compound & space group & system & functional & remark & compression modulus [GPa] & experiment \\
\hline
Au6CdZrSe6 & R3 & - & PET-MAD-S 1.6 (machine-learned potential) & - & 31 & - \\
MgHgS2 & R3m, rhombohedral & - & PBE & - & 53 & - \\
L12 MnPt3 & Pm-3m, cubic & - & SevenNet-0 (machine-learned potential) & - & 222 & - \\
Pd2Pt3 & R-3m, rhombohedral & - & MACE-MPA-0 (machine-learned potential) & - & 213 & - \\
GaAl2B3N6 & Cm & - & SevenNet-l3i5+D3(BJ) (machine-learned potential) & - & 162 & - \\
body-centered cubic titanium & - & - & EAM (force field) & doubtful: the cell is unstable against strain in DFT & 113 & bulk modulus 89.6 GPa (β, adiabatic, just above the α-β transformation temperature) \\
PbGe3 & P-4m2, tetragonal & on the lattice of SnGe3 & SevenNet-l3i5 (machine-learned potential) & - & 71 & - \\
Pb4MgSe3Te2 & R3m & - & PET-OMAD-S (machine-learned potential) & - & 47 & - \\
Ga5P2As2Sb & I-4m2 & - & MACE-MPA-0 (machine-learned potential) & - & 66 & - \\
Cd2PI & R3m, rhombohedral & - & PET-OMat-S+D3(BJ) (machine-learned potential) & - & 29 & - \\
YHg & Pm-3m, cubic & - & PBE & - & 66 & - \\
Al3PAs2 & Imm2, orthorhombic & on the lattice of Ga3PAs2 & LDA & - & 82 & - \\
InGaAlP3 & P3m1, trigonal & - & GFN1-xTB (tight binding) & - & 71 & - \\
MgHg2ZnTe4 & Pmm2, orthorhombic & - & MACE-MPA-0 (machine-learned potential) & - & 36 & - \\
BeCd2S2Se & P3m1 & - & PET-OMat-S (machine-learned potential) & - & 57 & - \\
TiYTa2O8 & C2 & - & MACE-MPA-0 (machine-learned potential) & - & 89 & - \\
Ru4GeSi3 & R3, rhombohedral & - & PET-OMat-S (machine-learned potential) & - & 187 & - \\
YScN2 & Cm, monoclinic & - & PET-MAD-S 1.6 (machine-learned potential) & - & 161 & - \\
thallium lead iodide & Pm-3m, cubic & - & PBE & - & 15 & - \\
Hg6S5Te & P3m1, trigonal & - & PET-OMat-S (machine-learned potential) & - & 45 & - \\
MnIrAl2 & P4/mmm, tetragonal & - & PBEsol & - & 204 & - \\
magnesium aluminate & Imma, orthorhombic & - & PBEsol & - & 202 & MgAl2O4 (Fd-3m): bulk modulus 197 GPa (polycrystal, 294 K, impulse excitation) \\
Li4Pd3AuPb4 & C222 & - & SevenNet-0 (machine-learned potential) & - & 42 & - \\
InGaAl2Se6 & R3, rhombohedral & - & MACE-MPA-0+D3(BJ) (machine-learned potential) & - & 73 & - \\